Simulation summary

Compound & Symmetry & Case & Theory & Calculated smallest direct gap [eV] & measured \\
\hline
alpha-cristobalite SiO2 (001) & P43212, tetragonal & 5.3 Å thick film & LDA & 3.407 & bulk SiO2 (P42/mnm): optical gap = 8.75 eV (single crystal, 290 K, optical absorption threshold) \\
monoclinic InGaSe2 & Cm, monoclinic & 2D slab, 2L & PBE+D3(BJ) & 1.254 & - \\
monoclinic LiInBr2I2 & P2/m, monoclinic & - & HSE06@PBE & 2.549 & - \\
A-type Y2O3 (11-20) & P-3m1, trigonal & 5.5 Å thick film & HSE06@PBE & 3.744 & bulk Y2O3 (cubic, Ia-3): band gap = 5.6 eV \\
monoclinic PbCdI4 & P2/m, monoclinic & 2D slab, 1-layer slab & LDA & 2.465 & - \\
1T-SnSSe & - & 2D slab, 1-layer slab & HSE06@PBE & 2.106 & - \\
LaAgO2 & P63/mmc & (11-20) surface, 5.8 Å film & PBE+D3(BJ) & 2.233 & - \\
zinc-blende SiGe (110) & - & 3.9-Å-thick slab passivated with hydrogen & PBE & 2.284 & - \\